Simulation summary

With DFT-r2SCAN, we obtain for MgZnPbMnO6 in #146 a magnetization M of 0.30 μB/atom. Calculations on WSSe in P3m1 with r²SCAN+D3(BJ) yield an average volume per atom of 19.2 Å^3/atom. Calculations on ZrAu2Al in P63/mmc with SOGGA yield a lowest ω_opt(Γ) (< 0 if imaginary) of 65.55 cm^-1. With BEEF-vdW, we obtain for W2Ru7Co in #156 ([1-100]–[0001] shear strain: +2.25%) a magnetization M of 0.05 μB/atom. With DFT (LDA), we obtain for Ca3ZnO in #221 (remark: doubtful) a VRH shear modulus G of 34.49 GPa, an E_VRH of 85.03 GPa, a c11 of 87.88 GPa, a c12 of 35.57 GPa, a Hill-averaged Poisson ratio of 0.233 and a longitudinal acoustic velocity (polycrystalline average) of 5.582 km/s. With MACE-MPA-0 (machine-learned potential), we obtain for ordered Ga2Si1.5Ge0.5O7 in #166 a lowest ω_opt(Γ) (< 0 if imaginary) of -56.09 cm^-1. Calculations on TaIrCo6 in #123 with DFT-PBEsol yield an average volume per atom of 11.4 Å^3/atom. Calculations on NiBi2O6 in #136 (AFM, alternating (001) planes) with WC yield a magnetization M of 0.00 μB/atom. Calculations on RbNa2Bi in #63 with DFT-PBEsol yield a lowest ω_opt(Γ) (< 0 if imaginary) of 18.05 cm^-1. With r²SCAN+D3(BJ), we obtain for TiMoS2Se2 in #156 (uniaxial [11-20] strain of -1.5%) an average volume per atom of 19.6 Å^3/atom. Calculations on Ca2Li5Al2 in #123 with DFT-HSE06 yield a computed band gap of 0.00 eV. With DFT-PBEsol, we obtain for NiNa2Mn2O6 in #146 a mass per unit volume of 4.394 g/cm3, an average nearest-neighbor distance ⟨dNN⟩ of 1.995 Å, a cell parameter a of 4.955 Å, a c-axis lattice parameter of 16.56 Å and an average Na-site bond length (11 nearest neighbors) of 2.599 Å. Experimentally, S (Pnnm) has a volume of 26.05 Å³/atom (diffraction). With rev-vdW-DF2, we obtain for cyclododecasulfur (sulfur) an average volume per atom of 25.2 Å^3/atom. Calculations on Ta4Ir in I4/m with DFT-PBEsol yield a B0 of 244 GPa. Calculations on Mg7CuO8 in #166 (at 10 gigapascals) with DFT-r2SCAN yield a magnetization M of 0.06 μB/atom. With DFT-PBEsol, we obtain for Be3Hg3SeTe5 in #156 a lowest ω_opt(Γ) (< 0 if imaginary) of 14.70 cm^-1. With HISS, we obtain for Pt3Cu2 in #166 a density of electronic states g(E) within roughly 0.2 eV on either side of the Fermi level of 0.413 states/eV per atom. Calculations on ScNiAl2 in #63 (uniaxial [100] strain of +2.4%) with DFT (LDA) yield a density of electronic states g(E) within roughly 0.2 eV on either side of the Fermi level of 0.475 states/eV per atom. With HSE12, we obtain for carbon disulfide in #136 (remark: doubtful) a harmonic mean of the directional hole effective masses of 1.095 mₑ. Calculations on In2Si2O7 in Fd-3m (+3.6% shear strain between [001] and [110]) with DFT-HSE06 yield a computed band gap of 3.81 eV. As measured, AgInSe2 (I-42d) has a volume of 27.00 Å³/atom (diffraction). With DFT-r2SCAN, we obtain for AgInSe2 in Fdd2 an average volume per atom of 28.1 Å^3/atom. With DFT-r2SCAN, we obtain for UFe2P2 in #129 ((001) plane strained biaxially by +1.5%) (remark: doubtful) a lowest ω_opt(Γ) (< 0 if imaginary) of -259.7 cm^-1. With HSE06+D3(BJ), we obtain for C10H4N2S2 in #14 ((010) plane strained biaxially by +3%) a computed band gap of 2.77 eV. Calculations on Ru5Al2In in #65 with DFT-r2SCAN yield an average volume per atom of 14.4 Å^3/atom. With DFT (LDA), we obtain for a two-dimensional crystal of InSiTe3 (remark: doubtful) a harmonic mean of the directional hole effective masses of 0.281 mₑ. Calculations on Ag6AsPO8 in #146 with evGW0@r²SCAN yield a computed band gap of 1.92 eV. Calculations on P2-NaCoO2 in P63/mmc with DFT-r2SCAN yield an electron effective mass of 1.15 mₑ. With PBEsol+D3(BJ), we obtain for tetracyanoethylene in #14 ((010) plane strained biaxially by +0.8%) an electron effective mass of 1.52 mₑ. With DFT-PBEsol, we obtain for VFeGaC in #186 a density of electronic states g(E) within roughly 0.2 eV on either side of the Fermi level of 0.630 states/eV per atom, a spin polarisation near the Fermi level of -38.29 %, a largest local spin magnetic moment μ_spin of 1.376 μ_B, a magnetocrystalline anisotropy energy (MAE, easy axis positive) of -0.003 meV/atom, a uniaxial magnetocrystalline anisotropy constant Ku (positive for easy axis) of -0.050 MJ/m³ and a local orbital moment on the most magnetic species of 0.021 μ_B. In the lab, NaTiS2 (R-3m) at ambient pressure shows a volume of 17.87 Å³/atom (diffraction). Calculations on NaTiS2 in P-3m1 (at 10 GPa) with PET-MAD-S 1.6 (machine-learned potential) yield an average volume per atom of 16.0 Å^3/atom. Calculations on yttrium heptatantalate in #188 ((0001) plane strained biaxially by +1.5%) with DFT-r2SCAN yield a cell parameter a of 6.304 Å, a c-axis lattice parameter of 19.74 Å, a mass per unit volume of 8.112 g/cm3, an average nearest-neighbor distance ⟨dNN⟩ of 1.988 Å, a shortest Y nearest-neighbour distance of 2.410 Å and a largest Y–ligand distance in the first coordination shell of 2.609 Å. With DFT-HSE06, we obtain for In3PAs2 in #8 a relative energy taking the Pm atomic ordering with 44% unlike-species pairs as zero of 1.943 meV/atom.